First-principles data

1. Co2PdFe2 (space group C2/m): optPBE-vdW N(E) within ~0.2 eV of EF 0.857 states/eV per atom, DOS spin polarization near EF -65.28 %, maximum spin magnetic moment on a single atom 2.640 μ_B
2. rock-salt zinc sulfide (space group Fm3̄m), relaxed from R3̄m: CHGNet 0.3.0 (machine-learned potential) volume 16.7 Å^3/atom; vs measured: ZnS (8-layer polytype, P63mc): volume = 19.71 Å³/atom (diffraction)
3. Ga2SbPAs2 (space group Imm2): rSCAN (remark: doubtful: it includes the strain energy of another functional's geometry) formation enthalpy -0.07 eV/atom
4. palmierite-type strontium orthovanadate, [11̄00] axis strained by +1.5%, remaining dimensions unchanged: r2SCAN strain energy 0.989 meV/atom, uniaxial stress (tension positive) 1.808 GPa
5. tetragonal ordered Zr₀.₅Ti₀.₅SnSe (space group P4mm), external pressure of 2 GPa: LAK N(E) within ~0.2 eV of EF 0.348 states/eV per atom
6. PbSi4O9 (space group C2): MACE-MPA-0 (machine-learned potential) (remark: without LO-TO splitting) highest phonon wavenumber at q = 0 (without LO–TO splitting) 1010 cm⁻¹
7. cubic PtPdTa₆ (space group Pm3̄): TPSS N(E) within ~0.2 eV of EF 1.069 states/eV per atom
8. trigonal Al₂Ti₆Ni₃Ir (space group P3m1): r2SCAN N(E) within ~0.4 eV of EF 0.791 states/eV per atom, DOS spin polarization near EF 13.33 %, maximum spin magnetic moment on a single atom 0.679 μ_B
9. cubic AgTiF₆ (space group Fm3̄m): r2SCAN-L formation enthalpy -2.60 eV/atom
10. Y3InAlN5 (space group R3m): LDA formation enthalpy -1.51 eV/atom
11. trigonal CoMgK₂H₆ (space group P3̄m1), external pressure of 5 GPa: r2SCAN+rVV10 calculated energy band gap 0.00 eV
12. Ca4V3O10 (space group I4/mmm): SevenNet-0 (machine-learned potential) (remark: without LO-TO splitting) highest phonon wavenumber at q = 0 (without LO–TO splitting) 668 cm⁻¹